First-principles data

Calculations on cubic Na₃SbS₄ with r2SCAN-L yield a cell volume per atom of 23 Å^3/atom. Experimentally, Na3SbS4 (P-421c) has a volume of 23.39 Å³/atom (diffraction).

Calculations on ordered Zn₀.₅Cd₀.₅Se₀.₇₅Te₀.₂₅ (Pm) with r2SCAN yield a mean bond length between the Zn site and its 4 nearest neighbours of 2.544 angstrom.

With optPBE-vdW, we obtain for ordered Ge₀.₇₅Sn₀.₂₅ (P4̄m2) a theoretical band gap of 0.0 eV.

Calculations on ThCs₂Br₅I (I4mm) (+0.8% uniaxial strain along [100]) with HSE06 yield a theoretical Eg^dir of 4.853 eV, a strain energy of 0.077 meV per atom and a σ (uniaxial, tension positive) of 0.059 GPa.

With PBEsol, we obtain for Pt₂BaAs₂ (I4/mmm) a frequency of the lowest Γ-point optical mode (negative values denote imaginary frequencies) of 89.22 cm⁻¹, an ab-plane electron-phonon resistivity at room temperature of 18.30 μΩ-cm, a phonon-limited resistivity along the c axis at room temperature of 36.77 μΩ-cm, a λe-ph of 0.531 and an electron mean free path at room temperature of 6.646 nm.

Calculations on AuNaH₂ (R3̄m) with PBEsol yield an elastic stiffness c33 of 63.18 GPa, an elastic stiffness c44 of 10.27 GPa, a VRH Poisson's ratio of 0.355, a vL (polycrystal) of 2.206 km/s, a polycrystalline transverse sound velocity of 1.045 km/s and a Debye temperature from elastic wave velocities of 145.3 K.

Calculations on ordered Ga₀.₅Al₀.₅Te (P6̄m2) with vdW-DF2 yield a theoretical band gap of 0.4 eV.

Calculations on ordered Mg₀.₅Cd₀.₅GeAs₂ (I4̄) with TM yield a theoretical band gap of 0.6 eV.

Calculations on Mg₃BN₃ (P4/mmm) (-1% biaxial strain in the (001) plane) with LDA yield a theoretical band gap of 0.3 eV.

Calculations on ordered MgS₀.₈Te₀.₂ (I4̄m2) (+2% biaxial strain in the (001) plane, other dimensions held) with r2SCAN+D3(BJ)-ATM yield an εs of 7.

With HSE06, we obtain for ordered Cs₀.₅Li₀.₅H₂N (Pm) a theoretical Eg^dir of 3.672 eV.

Calculations on HfFeNiSi2 (I-4m2) (-1.6% uniaxial strain along [001]) with r2SCAN+SOC yield a N(E) within ~0.2 eV of EF of 0.513 states/eV per atom, a strain energy of 3.220 meV per atom and a σ (uniaxial, tension positive) of -4.437 GPa.

Calculations on In₅IrZr (P4/mmm) with PBEsol yield a N(E) within ~0.2 eV of EF of 0.449 states/eV per atom, an isotropic shear modulus μ (Hill approximation) of 38.76 GPa, a modulus of elasticity (Hill average) of 102.8 GPa, an elastic stiffness c11 of 164.6 GPa, an elastic stiffness c12 of 53.48 GPa and an elastic stiffness c13 of 76.18 GPa.

Calculations on SnPdNi (I4/mmm) with MACE-MPA-0 (machine-learned potential) (remark: doubtful: the cell is unstable against strain in DFT) yield an elastic stiffness c11 of 165.1 GPa, an elastic stiffness c12 of 99.63 GPa, an elastic stiffness c13 of 95.61 GPa, an elastic stiffness c33 of 202.6 GPa and an elastic stiffness c44 of -30.14 GPa.

Calculations on Fr₂SbIBr₄ (I4mm) with PBEsol yield a bulk modulus K of 9 GPa.

Calculations on In₃Cu₂ (P3̄m1) with MACE-MPA-0 (machine-learned potential) yield an elastic stiffness c11 of 65.94 GPa, an elastic stiffness c12 of 67.90 GPa, an elastic stiffness c13 of 50.10 GPa, an elastic stiffness c33 of 97.79 GPa and an elastic stiffness c44 of 13.37 GPa.

With r2SCAN, we obtain for B₂AsP (P4̄m2) a bulk modulus K of 156 GPa.

Calculations on ZrRhBi (F-43m) (-2% biaxial strain in the (001) plane) with r2SCAN yield a strain energy of 12.69 meV per atom and a mean biaxial stress (tension positive) of -4.729 GPa.

Calculations on Ni₃Hf (Pm3̄m) (on the lattice of HfIr3) with optB88-vdW yield a total magnetic moment per atom of 0.0 μB per atom.

With r2SCAN, we obtain for AuIn2 (I4/mcm) a length of lattice vector a of 6.791 angstrom, a c-axis lattice parameter of 5.784 angstrom, a calculated density of 10.62 g/cm3 and a ⟨dNN⟩ of 2.931 angstrom. As measured, AuIn2 (Fm-3m) has a density of 10.3 g/cm³.

Calculations on In₃AgAs₂S₂ (P4̄m2) (at 4.5 GPa) with rSCAN yield a cell volume per atom of 25 Å^3/atom.

With PET-OMat-S (machine-learned potential), we obtain for Cu₄ZrMg (F4̄3m) a bulk modulus K of 107 GPa.

With r2SCAN, we obtain for ZnLiRbO₂ (I4̄m2) a ΔHf of -1.7 eV per atom.

With r2SCAN+D3(BJ)-ATM, we obtain for LiNbO3-type TiMgO₃ (R3c) (+2% uniaxial strain along [11-20], other dimensions held) a theoretical Eg^dir of 4.016 eV. When unstrained TiMgO3 (geikielite, R-3) is measured, the band gap is 3.7 eV.

Calculations on PbSi₄GeC₄ (Cm) with HSE06 yield a N(E) within ~0.2 eV of EF of 0.086 states/eV per atom.

Calculations on NbLiO₂ (R3m) with DD-RSH-CAM yield a theoretical band gap of 2.7 eV.

Calculations on Sn₂CdZnLa₃ (Imm2) with MACE-MPA-0 (machine-learned potential) yield a cell volume per atom of 30 Å^3/atom.

With r2SCAN, we obtain for CaZrN2 (R-3m) (at 4.5 GPa) a frequency of the lowest Γ-point optical mode (negative values denote imaginary frequencies) of 148.7 cm⁻¹, a Tr(κL)/3 at room temperature of 17.21 W/m·K, a phonon thermal conductivity κph in the plane normal to c at room temperature of 19.61 W/m·K, a lattice thermal conductivity parallel to c (300 K) of 12.41 W/m·K and a mean phonon thermal conductivity κph at room temperature, excluding phonon-isotope scattering of 17.81 W/m·K.

Calculations on Cd₂PbSnSeTe₃ (Pm) with DD-r2SCANH yield a theoretical band gap of 1.3 eV.

With PBEsol, we obtain for Zn₂CdTe₃ (P31m) (remark: doubtful) an average electronic part of the relative permittivity of 8.788, a Tr(κL)/3 at room temperature of 5.781 W/m·K, a phonon thermal conductivity κph in the plane normal to c at room temperature of 5.691 W/m·K, a lattice thermal conductivity parallel to c (300 K) of 5.963 W/m·K, a mean phonon thermal conductivity κph at room temperature, excluding phonon-isotope scattering of 5.903 W/m·K and a polarization-averaged long-wavelength refractive index of 2.965.

With LDA, we obtain for Ga2BP3 (Imm2) (on the lattice of Al2BP3) a theoretical Eg^dir of 1.017 eV.

Calculations on AlSiS (R-3m) (+0.75% biaxial strain in the (0001) plane) with HSE06+D3(BJ) yield a theoretical Eg^dir of 2.249 eV.